Calculated properties

r2SCAN+rVV10 gives KBaBi2O6 (space group Fm-3m) a bulk elastic modulus of 129 GPa. Experiment gives Li2C2 (Immm) a bulk modulus of 39 GPa (powder, synchrotron XRD in a diamond anvil cell). r2SCAN+rVV10 predicts that Li2C2 (space group Immm) has a bulk elastic modulus of 45 GPa. DFT (r2SCAN) gives O13 Ru3 Sr7 (space group #55) a bulk elastic modulus of 137 GPa. r2SCAN+rVV10 gives Se1 Te3 (space group #152) a bulk elastic modulus of 24 GPa. DFT (r2SCAN) gives O4 Pt1 Zn2 (space group #13) a bulk elastic modulus of 174 GPa. DFT (r2SCAN) predicts that CdTe3 (space group Im-3m) has a bulk elastic modulus of 52 GPa. DFT (r2SCAN) gives Ir1 Sr2 (space group #225) a bulk elastic modulus of 41 GPa. r2SCAN+rVV10 gives P2S3 (space group Pnn2) a bulk elastic modulus of 20 GPa. DFT (r2SCAN) gives Bi1 O3 Sm3 (space group #136) a bulk elastic modulus of 99 GPa. DFT (r2SCAN) predicts that O3 Sc1 Y1 (space group #73) has a bulk elastic modulus of 162 GPa. DFT (r2SCAN) predicts that Ca1 Pt5 (space group #191) has a bulk elastic modulus of 186 GPa. DFT (r2SCAN) predicts that GaAl2C (space group P3m1) has a bulk elastic modulus of 84 GPa. DFT (r2SCAN) gives K1 Mo2 Se6 V1 (space group #189) a bulk elastic modulus of 37 GPa. r2SCAN+U+rVV10 gives Ca5 Cl12 Mn1 (space group #12) a bulk elastic modulus of 19 GPa. DFT-PBEsol gives C1 Cd1 Zr2 (space group #166) a bulk elastic modulus of 116 GPa. r2SCAN+U predicts that Mn2 O6 Pt1 (space group #60) has a bulk elastic modulus of 234 GPa. r2SCAN+rVV10 gives Ru1 Se1 Si1 (space group #14) a bulk elastic modulus of 157 GPa. DFT (r2SCAN) predicts that Al1 Ge1 K2 Na1 S5 (space group #1) has a bulk elastic modulus of 10 GPa. r2SCAN+rVV10 gives In2TeS4 (space group I4/m) a bulk elastic modulus of 27 GPa. DFT (r2SCAN) gives Be1 Cs4 Sn2 Te8 Zn1 (space group #9) a bulk elastic modulus of 17 GPa. DFT (r2SCAN) predicts that O6 Ti3 V2 (space group #12) has a bulk elastic modulus of 179 GPa. r2SCAN+rVV10 predicts that As5 Br4 Ga5 H5 I1 (space group #31) has a bulk elastic modulus of 19 GPa. DFT (r2SCAN) gives GeTa5N4 (space group P-6m2) a bulk elastic modulus of 303 GPa. DFT (r2SCAN) predicts that Cs3 K1 N6 Re2 (space group #8) has a bulk elastic modulus of 29 GPa. DFT (r2SCAN) gives Nb1 O12 P4 (space group #60) a bulk elastic modulus of 5 GPa. r2SCAN+rVV10 predicts that Bi1 Tl1 (space group #11) has a bulk elastic modulus of 23 GPa. r2SCAN+U predicts that Ti5V2O13 (space group P-1) has a bulk elastic modulus of 209 GPa. DFT (r2SCAN) gives PaC (space group P63/mmc) a bulk elastic modulus of 183 GPa. DFT (r2SCAN) predicts that Co4 Mn1 (space group #139) has a bulk elastic modulus of 179 GPa. r2SCAN+rVV10 gives PdO2 (space group Pnnm) a bulk elastic modulus of 215 GPa. DFT (r2SCAN) gives Ca1 Ni3 O5 (space group #11) a bulk elastic modulus of 147 GPa. DFT (r2SCAN) gives Cu3SnP7 (space group P21/m) a bulk elastic modulus of 61 GPa.